KHClI [No. 6], at 8 GPa
functional: r²SCAN
lowest optical phonon frequency at Γ (imaginary shown as negative): 57.37 cm-1
average high-frequency dielectric constant: 3.529
static refractive index n(0) averaged over directions: 1.879

Ca4Sn2SeS7 [No. 6]
functional: DFT-LDA
atomic volume: 21.9 Å^3/atom

NaInS2 [I-42d]
functional: HSE
electron band mass: 0.30 m0

PtNO2F6 [Cmmm], at 6 GPa
functional: r²SCAN
calculated bandgap energy: 0.00 eV

A15 Nb3Au
functional: HSE
N(E) within ~0.4 eV of E_F: 0.922 states/eV per atom

W4V2CN5 [P3m1]
functional: GGA-PBEsol
atomic volume: 9.5 Å^3/atom

KSe [P63/mmc], on the lattice of KTe
functional: optPBE-vdW
remark: without LO-TO splitting
highest-frequency Γ mode without LO–TO splitting: 228 cm-1

tungsten aluminum oxide (WAlO4) [No. 65]
functional: rSCAN
atomic volume: 9.9 Å^3/atom
experiment: WAlO4 (C2/m): volume 9.78 Å³/atom (diffraction)

Cs2VI3F [Immm], +2% uniaxial strain along [010]
functional: GGA-PBEsol
calculated bandgap energy: 0.00 eV

barium lanthanum ruthenium oxide (Ba2LaRuO6) [No. 2], at 8 GPa
functional: MS-B86bl
remark: not the ground state
magnetic moment per atom: 0.30 Bohr magnetons per atom

rubidium lithium magnesium oxide (RbLiMg3O4) [No. 8]
functional: LAK
electron band mass: 0.40 m0

SrLiZn intermetallic [No. 129], on the lattice of SrMgZn
functional: PET-OMat-S (machine-learned potential)
lowest optical phonon frequency at Γ (imaginary shown as negative): 46.39 cm-1

zirconium tantalum niobium nitride (ZrTaNb2N4) [No. 99]
functional: HSE
remark: doubtful: it includes the strain energy of another functional's geometry
E_form: -1.21 eV/atom

WZnAl2 [Fmmm]
functional: vdW-DF3-opt2
calculated bandgap energy: 0.00 eV

chalcopyrite AgAlSe2 [I-42d], +2% uniaxial strain along [100], other dimensions held
functional: r2SCAN+D4
elastic strain energy: 2.394 meV atom⁻¹
σ_uniaxial (tensile > 0): 1.562 GPa

TiAs2S6 [No. 146], +1.5% biaxial strain in the (0001) plane
functional: PET-OMAD-S+D3(BJ) (machine-learned potential)
remark: without LO-TO splitting
highest-frequency Γ mode without LO–TO splitting: 404 cm-1

NiFe intermetallic [No. 65]
functional: MEAM (force field)
remark: without LO-TO splitting
highest-frequency Γ mode without LO–TO splitting: 272 cm-1

zinc blende InSb
functional: HSE
calculated bandgap energy: 0.30 eV
experiment: band gap 0.17 eV (ZnS type, 298 K)

Mg4SiGeO8 [No. 156]
functional: r2SCAN+D3(BJ)-ATM
ε(0): 7.6

BaLaAl2O6 [Fm-3m]
functional: OFR2
N(E) within ~0.2 eV of E_F: 0.779 states/eV per atom

Pb3CdS2Se2 [No. 160], -1.5% uniaxial strain along [11-20]
functional: r2SCANh+SOC
calculated E_g^dir: 0.780 eV
elastic strain energy: 2.490 meV atom⁻¹
σ_uniaxial (tensile > 0): -0.947 GPa

chalcopyrite AgGaS2 [I-42d], +1.5% biaxial strain in the (110) plane
functional: PET-OMat-S (machine-learned potential)
lowest optical phonon frequency at Γ (imaginary shown as negative): 35.26 cm-1

VCo3Al2 intermetallic [No. 123], on the lattice of VCo3Ga2
functional: GGA-PBEsol
N(E) within ~0.2 eV of E_F: 0.667 states/eV per atom

Be4IrGa intermetallic [No. 216]
functional: PET-OMAD-S (machine-learned potential)
G_VRH: 125.5 GPa
E_Hill: 301.6 GPa
elastic modulus C11: 346.6 GPa
elastic modulus C12: 79.79 GPa
elastic modulus C44: 120.4 GPa
Poisson's ratio (Voigt–Reuss–Hill average): 0.202